Calculated properties

[r²SCAN+rVV10] tetragonal YSi₂ (103) deposited on LaCu₂ (0001): interface separation energy = 2.55 J/m^2, shortest distance across the interface = 2.26 Å, junction contact potential = -0.0510 eV
[DFT-r2SCAN] ditantalum boride (space group #140): volume = 13.6 Å^3/atom; vs measured: volume 13.56 Å³/atom (diffraction)
[r²SCAN+rVV10] Y₂BiO₂ (103) deposited on RbLaO₂ (101̄4), lattice match 2 (remark: this method failed a lab check: work of separation): interface separation energy = 0.882 J/m^2
[r²SCAN+rVV10] Pm-3m YPd3(100) on Fm-3m TiN(100), fit 2: interface separation energy = 2.16 J/m^2, shortest distance across the interface = 2.23 Å, junction contact potential = 2.00 eV
[r²SCAN+rVV10 with HSE06 band edges] hexagonal Si₃N₄ (112̄0)/SnO₂ (100) interface: VBO (Si₃N₄ relative to SnO₂) = 2.64 eV, CBO (Si₃N₄ relative to SnO₂) = 5.58 eV
[r²SCAN+rVV10] Fm-3m Au(110) on Ama2 Sr2SnS4(100), fit 2 (remark: this method failed a lab check: work of separation): interface separation energy = 0.794 J/m^2
[r²SCAN with HSE06 band edges] TiSi₂–BAs (110) interface (remark: this method failed a lab check: a barrier's change between two contacts on one III–V crystal; this method failed a lab check: a barrier's change between two nitrides or other such compounds on Si or Ge): φ_Bn = 1.33 eV, φ_Bp = 0.429 eV
[r²SCAN+rVV10] TiAl₃ (001) deposited on NbGa₃ (001), lattice match 2: interface separation energy = 4.19 J/m^2, shortest distance across the interface = 2.82 Å, junction contact potential = -0.292 eV
[r²SCAN+rVV10] Ag (111) on a TiN (001) substrate: work of interfacial separation per unit area = 1.40 J/m^2, W_ad (capped at 2γ_metal) = 1.40 J/m^2, Young–Dupré contact angle = 82.6 deg, interface spacing = 2.75 Å
[r²SCAN+rVV10] I4/mmm In(001) on Pm-3m MgAg(100): interface separation energy = 1.86 J/m^2, shortest distance across the interface = 2.94 Å, junction contact potential = -0.335 eV
[r²SCAN+rVV10] Pm-3m Sr3BiN(110) on Imma Zn2SnO4(100) [spinel (110)]: interface separation energy = 2.48 J/m^2, shortest distance across the interface = 1.87 Å, interface dipole potential step ΔV = -2.91 eV
[r²SCAN+rVV10] Re (0001) deposited on ferroelectric orthorhombic ZrO₂ (110): shortest distance across the interface = 2.09 Å, interface dipole potential step ΔV = 1.71 eV